At the r²SCAN level, Mn2Fe5Al (P4/mmm) shows a maximum local magnetic moment of 3.25 μ_B, a magnetic polarization J of 2.29 T, an absolute value of the spin polarization at E_F of 49 % and an energy of the lowest non-ferromagnetic order relative to the ferromagnetic state of 21 meV per magnetic atom.
At the r²SCAN level, BaCa2O5Rh (Immm) shows a maximum local magnetic moment of 0.42 μ_B, a magnetic polarization J of 0.00 T and an energy of the lowest non-ferromagnetic order relative to the ferromagnetic state of -6 meV per magnetic atom.
According to PBE, CeLiMg4 (F-43m) has a maximum local magnetic moment of 1.14 μ_B, a magnetic polarization J of 0.00 T, an absolute value of the spin polarization at E_F of 0.0 % and an energy of the lowest non-ferromagnetic order relative to the ferromagnetic state of -19 meV per magnetic atom.
At the r²SCAN level, CuF3Na (C2/c) shows a maximum local magnetic moment of 0.75 μ_B, a magnetic polarization J of 0.00 T and an energy of the lowest non-ferromagnetic order relative to the ferromagnetic state of -32 meV per magnetic atom.
At the r2SCAN+rVV10 level, Ba2Sb (Pnma) shows a maximum local magnetic moment of 0.18 μ_B, a magnetic polarization J of 0.09 T, an absolute value of the spin polarization at E_F of 44 % and an energy of the lowest non-ferromagnetic order relative to the ferromagnetic state of 81 meV per magnetic atom.
According to HSE06, olivine MnNaO4P (Pnma) has a maximum local magnetic moment of 4.23 μ_B, a magnetic polarization J of 0.00 T and an energy of the lowest non-ferromagnetic order relative to the ferromagnetic state of -12 meV per magnetic atom.
According to r²SCAN, F4FeRb (P4/mbm) has a maximum local magnetic moment of 3.95 μ_B, a magnetic polarization J of 0.00 T and an energy of the lowest non-ferromagnetic order relative to the ferromagnetic state of -128 meV per magnetic atom.
At the r2SCAN+U level, gamma-Co2O4Si shows a maximum local magnetic moment of 2.62 μ_B and a magnetic polarization J of 1.03 T. Measurements on Co2O4Si (olivine, Pnma) find an ordered moment of 3.37 μB (single crystal, for Co, 2.5 K, Co2 site (x,1/4,z), total moment, single-crystal neutron diffraction).
At the r²SCAN level, Co4NiPt (P-6) shows a maximum local magnetic moment of 2.02 μ_B, a magnetic polarization J of 1.44 T, an absolute value of the spin polarization at E_F of 58 % and an energy of the lowest non-ferromagnetic order relative to the ferromagnetic state of 147 meV per magnetic atom.
At the r²SCAN level, B2Mn2NiO6 (P21212) shows a maximum local magnetic moment of 4.18 μ_B, a magnetic polarization J of 0.00 T and an energy of the lowest non-ferromagnetic order relative to the ferromagnetic state of -23 meV per magnetic atom.
At the PBE level, Cs2FeAlO4 (Pmn21) shows a maximum local magnetic moment of 3.54 μ_B, a magnetic polarization J of 0.00 T and an energy of the lowest non-ferromagnetic order relative to the ferromagnetic state of -27 meV per magnetic atom.
At the r2SCAN+U level, AsFNi2O4 (I41/amd) shows a maximum local magnetic moment of 1.72 μ_B, a magnetic polarization J of 0.00 T and an energy of the lowest non-ferromagnetic order relative to the ferromagnetic state of -9 meV per magnetic atom.
According to HSE06, CdI2-type I2Mn has a maximum local magnetic moment of 4.62 μ_B and a magnetic polarization J of 0.00 T. In the lab, I2Mn (P-3m1) shows an ordered moment of 4.6 μB (trigonal, for Mn, 1.3 K).
According to r²SCAN, GdHgRbS3 (Cmcm) has a maximum local magnetic moment of 6.96 μ_B, a magnetic polarization J of 0.00 T and an energy of the lowest non-ferromagnetic order relative to the ferromagnetic state of -2 meV per magnetic atom.
According to r²SCAN, Ba2CrOsO6 (Fm-3m) has a maximum local magnetic moment of 2.28 μ_B, a magnetic polarization J of 0.00 T and an energy of the lowest non-ferromagnetic order relative to the ferromagnetic state of -282 meV per magnetic atom.
According to r²SCAN, As2Co2Sr (I4/mmm) has a maximum local magnetic moment of 1.08 μ_B, a magnetic polarization J of 0.00 T, an absolute value of the spin polarization at E_F of 0.0 % and an energy of the lowest non-ferromagnetic order relative to the ferromagnetic state of -3 meV per magnetic atom.
At the r2SCAN+U+rVV10 level, Ge2MnNaO6 (C2/c) shows a maximum local magnetic moment of 3.36 μ_B, a magnetic polarization J of 0.41 T and an energy of the lowest non-ferromagnetic order relative to the ferromagnetic state of 2 meV per magnetic atom. Measurements on it find an ordered moment of 1.92 μB (for Mn, 3 K, neutron powder diffraction).
At the r2SCAN+U level, AgF7V (Imma) shows a maximum local magnetic moment of 0.46 μ_B, a magnetic polarization J of 0.00 T and an energy of the lowest non-ferromagnetic order relative to the ferromagnetic state of -72.6 meV per magnetic atom.
At the r²SCAN level, rocksalt MnN shows a maximum local magnetic moment of 3.30 μ_B, a magnetic polarization J of 0.00 T, an absolute value of the spin polarization at E_F of 0.0 % and an energy of the lowest non-ferromagnetic order relative to the ferromagnetic state of -121.2 meV per magnetic atom. Experimentally, MnN (θ, tetragonally distorted rocksalt, I4/mmm) has an ordered moment of 3.3 μB (for Mn, 298 K, neutron powder diffraction).
According to r²SCAN, Ba3CuO5Sr (Imm2) has a maximum local magnetic moment of 0.43 μ_B, a magnetic polarization J of 0.00 T and an energy of the lowest non-ferromagnetic order relative to the ferromagnetic state of -65 meV per magnetic atom.
According to r²SCAN, BCNi2O6 (P-1) has a maximum local magnetic moment of 1.53 μ_B, a magnetic polarization J of 0.41 T, an absolute value of the spin polarization at E_F of 100 % and an energy of the lowest non-ferromagnetic order relative to the ferromagnetic state of 5 meV per magnetic atom.
According to r2SCAN+U, CrF5OTa (P1) has a maximum local magnetic moment of 3.06 μ_B, a magnetic polarization J of 0.00 T and an energy of the lowest non-ferromagnetic order relative to the ferromagnetic state of -2 meV per magnetic atom.
According to r2SCAN+U, F5Fe2 (P-1) has a maximum local magnetic moment of 3.99 μ_B, a magnetic polarization J of 0.14 T and an energy of the lowest non-ferromagnetic order relative to the ferromagnetic state of -58 meV per magnetic atom.
At the r2SCAN+U level, CaF6Mo (Fm-3m) shows a maximum local magnetic moment of 1.10 μ_B, a magnetic polarization J of 0.00 T and an energy of the lowest non-ferromagnetic order relative to the ferromagnetic state of -1 meV per magnetic atom.